Task: estimate the r²SCAN result for trigonal AgCuAu3Sn3 [P3m1] (under biaxial strain of +1.5% in the (10-10) plane).
Answer: density of states within about 0.2 eV of the Fermi level 0.361 states/eV per atom and mean in-plane stress, positive in tension 1.069 GPa

Task: estimate the AM05 result for Ba3Ga2Ge2 [Immm] (+2.4% biaxial strain in the (001) plane).
Answer: density of states within about 0.2 eV of the Fermi level 0.374 states/eV per atom

Task: estimate the r²SCAN+SOC result for BaSrPt2Pb6 [Amm2] (on the lattice of BaSrPt2Sn6).
Answer: density of states within about 0.2 eV of the Fermi level 0.299 states/eV per atom

Task: estimate the r²SCAN+rVV10 result for Mo3Al2 [P4/mbm].
Answer: density of states within about 0.2 eV of the Fermi level 0.740 states/eV per atom

Task: estimate the r²SCAN result for tetragonal CrCo4Rh2Pd [P-4m2] (same cell size and shape as CrIr4Rh2Pd).
Answer: density of states within about 0.2 eV of the Fermi level 1.111 states/eV per atom, spin polarisation near the Fermi level -38.36 % and largest spin moment on one atom 2.669 μB

Task: estimate the r²SCAN result for rhombohedral In2Si5 [R-3m] (remark: doubtful).
Answer: density of states within about 0.2 eV of the Fermi level 0.344 states/eV per atom

Task: estimate the revTPSS result for monoclinic ordered Ta0.5Nb0.5C [C2/m].
Answer: density of states within about 0.2 eV of the Fermi level 0.434 states/eV per atom

Q: What does vdW-DF-C09 give for TaNb2C [Cmmm]?
A: The density of states within about 0.2 eV of the Fermi level is 0.544 states/eV per atom and the mean Fermi velocity is 3.977 10⁵ m/s.

Task: estimate the PBEsol result for monoclinic IrSi2 [C2/m].
Answer: density of states within about 0.2 eV of the Fermi level 0.299 states/eV per atom

Task: estimate the HSE06+D3(BJ) result for trigonal ordered TiS1.5Te0.5 [P3m1].
Answer: density of states within about 0.2 eV of the Fermi level 0.226 states/eV per atom

Task: estimate the AM05 result for monoclinic Zr2V2B3 [C2/m].
Answer: density of states within about 0.2 eV of the Fermi level 0.670 states/eV per atom

Q: What does r²SCAN give for cubic AuIn2 [Fm-3m] (under biaxial strain of -1.5% in the (110) plane)?
A: The density of states within about 0.2 eV of the Fermi level is 0.328 states/eV per atom, the mean Fermi velocity is 11.95 10⁵ m/s and the mean in-plane stress, positive in tension is -1.199 GPa.

Q: What does mBEEF give for hexagonal MoReS4 [P-6m2] (remark: doubtful: the average over energy may be far from the value at the Fermi level itself, and can even change the other way)?
A: The density of states within about 0.2 eV of the Fermi level is 0.491 states/eV per atom.

Q: What does SCAN+rVV10 give for orthorhombic PTe [Cmcm]?
A: The density of states within about 0.2 eV of the Fermi level is 0.441 states/eV per atom.

Q: What does HSE06+D3(BJ) give for trigonal ordered Zr0.5Ti0.5SeTe [P3m1] (at p = 1.5 GPa)?
A: The density of states within about 0.2 eV of the Fermi level is 0.159 states/eV per atom.

Task: estimate the PBEsol result for monoclinic PtCoGa [C2/m].
Answer: density of states within about 0.2 eV of the Fermi level 0.968 states/eV per atom, spin polarisation near the Fermi level -64.11 %, shear modulus (Hill average) 69.84 GPa, Young's modulus (Hill average) 188.2 GPa, largest spin moment on one atom 1.377 μB and Poisson's ratio (Hill average) 0.348

Task: estimate the AM05 result for orthorhombic Sc2TaCo2 [Cmmm].
Answer: density of states within about 0.2 eV of the Fermi level 1.176 states/eV per atom

Task: estimate the PBEsol result for tetragonal CoNi4Ag3 [P4mm].
Answer: density of states within about 0.2 eV of the Fermi level 1.074 states/eV per atom, spin polarisation near the Fermi level -67.21 % and largest spin moment on one atom 1.780 μB

Task: estimate the PBEsol result for cubic Ca6Al2O [Fm-3m].
Answer: density of states within about 0.2 eV of the Fermi level 1.084 states/eV per atom, elastic constant C11 34.21 GPa, elastic constant C12 40.47 GPa and elastic constant C44 34.56 GPa

Task: estimate the OFR2 result for TaRuCoGa [F-43m].
Answer: density of states within about 0.2 eV of the Fermi level 0.370 states/eV per atom, mean Fermi velocity 3.389 10⁵ m/s, spin polarisation near the Fermi level 98.86 % and largest spin moment on one atom 0.925 μB

Task: estimate the r²SCAN-L result for L10 NiPt.
Answer: density of states within about 0.2 eV of the Fermi level 1.177 states/eV per atom, mean Fermi velocity 3.645 10⁵ m/s, spin polarisation near the Fermi level -58.43 % and largest spin moment on one atom 0.777 μB
When Ni0.5Pt0.5 (alloy, Fm-3m) is measured, the ordered moment is 0.28 μB (for Ni, magnetic diffuse neutron scattering).

Q: What does WC+SOC give for cubic AuCu [Pm-3m] (same cell size and shape as PdCu)?
A: The density of states within about 0.2 eV of the Fermi level is 0.289 states/eV per atom and the mean Fermi velocity is 11.08 10⁵ m/s.

Task: estimate the HSE06 result for rhombohedral Pd3Sn4 [R-3m].
Answer: density of states within about 0.2 eV of the Fermi level 0.284 states/eV per atom

Task: estimate the OFR2 result for tetragonal Ta2Nb5 [I4/mmm].
Answer: density of states within about 0.2 eV of the Fermi level 1.474 states/eV per atom

Q: What does HSE06 give for trigonal RuCo6Ag3 [P3m1] (+3.6% [1-100] uniaxial strain, lateral dimensions fixed)?
A: The density of states within about 0.2 eV of the Fermi level is 0.325 states/eV per atom, the spin polarisation near the Fermi level is -25.48 % and the largest spin moment on one atom is 2.404 μB.

Task: estimate the SOGGA result for rhombohedral FeZnPb2O6 [R3].
Answer: density of states within about 0.2 eV of the Fermi level 0.247 states/eV per atom, spin polarisation near the Fermi level -38.17 % and largest spin moment on one atom 3.701 μB

Task: estimate the PBEsol result for cubic Fe6PtNi [Fm-3m] (+2.25% biaxial (110) strain at constant perpendicular cell length) (remark: doubtful).
Answer: density of states within about 0.2 eV of the Fermi level 1.095 states/eV per atom and spin polarisation near the Fermi level -67.53 %

Q: What does BEEF-vdW give for hexagonal ordered Ta0.5Nb0.5Pd3 [P-6m2] (+2% biaxial (11-20) strain at constant perpendicular cell length)?
A: The density of states within about 0.2 eV of the Fermi level is 0.536 states/eV per atom.

Q: What does TM give for tetragonal TiWCo4Ag2 [P-4m2]?
A: The density of states within about 0.2 eV of the Fermi level is 0.458 states/eV per atom.

Q: What does LAK give for rock-salt CdTe [Fm-3m] (+0.75% biaxial strain in the (111) plane)?
A: The density of states within about 0.2 eV of the Fermi level is 0.433 states/eV per atom, the mean Fermi velocity is 4.406 10⁵ m/s, the energy relative to the unstrained cell is 0.709 meV/atom and the mean in-plane stress, positive in tension is 0.539 GPa.

Task: estimate the r²SCAN result for orthorhombic Co2IrNi2Al5 [Amm2].
Answer: density of states within about 0.2 eV of the Fermi level 0.489 states/eV per atom

Q: What does r²SCAN give for rhombohedral Fe5Co2Pt [R3m] (under biaxial strain of +4.5% in the (0001) plane)?
A: The density of states within about 0.2 eV of the Fermi level is 0.596 states/eV per atom, the spin polarisation near the Fermi level is -52.62 %, the largest spin moment on one atom is 3.144 μB, the energy relative to the unstrained cell is 56.24 meV/atom and the mean in-plane stress, positive in tension is 15.37 GPa.